{"formula": "tetragonal SrHf3O6", "sg": "P4/mmm", "xc": "PBEsol+U", "cell volume per atom [Å³/atom]": 13.4}
{"formula": "In5AlP6", "sg": "Pm", "case": "+2% biaxial strain in the (001) plane", "xc": "HSE06@PBE", "calculated band-gap energy [eV]": 1.19}
{"formula": "ScHf5", "sg": "P-62m", "case": "at 1 GPa", "xc": "PET-MAD-S 1.6 (machine-learned potential)", "cell volume per atom [Å³/atom]": 22.4}
{"formula": "trigonal ZrTa2C3", "sg": "P-3m1", "case": "(0001) in-plane biaxial strain of +1.2%", "xc": "r2SCAN", "N(E) within ~0.4 eV of E_F [states/eV per atom]": 0.266, "energy difference ΔE with respect to the unstrained lattice [meV atom⁻¹]": 5.888, "average in-plane stress (tensile positive) [GPa]": 6.837}
{"formula": "chalcopyrite AgInSe2", "sg": "I-42d", "case": "(001) in-plane biaxial strain of +1%", "xc": "PBEsol", "remark": "without LO-TO splitting", "top zone-centre optical mode [cm^-1]": 203, "observed": "unstrained AgInSe2 (I-42d): highest zone-centre phonon = 219 cm⁻¹ (single crystal, polarised far-infrared reflectivity at room temperature)"}
{"formula": "CSi9", "sg": "I-4", "xc": "LDA", "calculated band-gap energy [eV]": 0.74}
{"formula": "Sn5Bi3", "sg": "R3m", "xc": "PBE", "cell volume per atom [Å³/atom]": 31.4}
{"formula": "trigonal HfReS2Se2", "sg": "P3m1", "xc": "PBE+D3(BJ)", "cell volume per atom [Å³/atom]": 20.5}
{"formula": "monoclinic CdBe3F8", "sg": "C2/m", "xc": "HSE06@PBE", "calculated direct band gap [eV]": 7.676}
{"formula": "Zr3Ag3Zn2", "sg": "Pmm2", "xc": "PBEsol", "density [g cm⁻³]": 8.401, "average nearest-neighbor distance ⟨d_NN⟩ [Å]": 2.826, "lattice parameter along the a axis [Å]": 4.826, "b [Å]": 5.692, "unit cell dimension c [Å]": 5.239, "mean Zn-site bond distance (CN = 12) [Å]": 2.933}
{"formula": "BaSrHfSnO6", "sg": "P42/mmc", "case": "-4.5% biaxial strain in the (001) plane", "xc": "PBEsol", "cell volume per atom [Å³/atom]": 13.0}
{"formula": "rhombohedral YSc2InN4", "sg": "R3m", "case": "(0001) in-plane biaxial strain of +1.5%", "xc": "PBE", "remark": "doubtful", "direction-averaged hole mass m_h (harmonic mean) [mₑ]": 0.567}
{"formula": "trigonal Ga8N5P3", "sg": "P3m1", "xc": "PBEsol", "N(E) within ~0.4 eV of E_F [states/eV per atom]": 0.270}
{"formula": "tetragonal BaNiS2", "sg": "P4/nmm", "case": "[110] axis strained by +2%, remaining dimensions unchanged", "xc": "RPBE", "N(E) within ~0.2 eV of E_F [states/eV per atom]": 0.498}
{"formula": "SiS2-type BeCl2", "case": "under uniaxial strain of +3% in the [001] direction", "xc": "rev-vdW-DF2", "direction-averaged hole mass m_h (harmonic mean) [mₑ]": 2.645, "energy difference ΔE with respect to the unstrained lattice [meV atom⁻¹]": 4.002, "longitudinal stress in uniaxial tension (+) or compression (−) [GPa]": 2.101}
{"formula": "trigonal MnNi2", "sg": "P-3m1", "xc": "MEAM (force field)", "elastic tensor component C44 [GPa]": 60.29, "Poisson's ratio from the Hill-averaged bulk and shear moduli": 0.315, "longitudinal acoustic velocity (polycrystalline average) [km s⁻¹]": 5.562, "S-wave velocity of the polycrystalline material [km s⁻¹]": 2.888, "Debye temperature from elastic constants [K]": 427.0}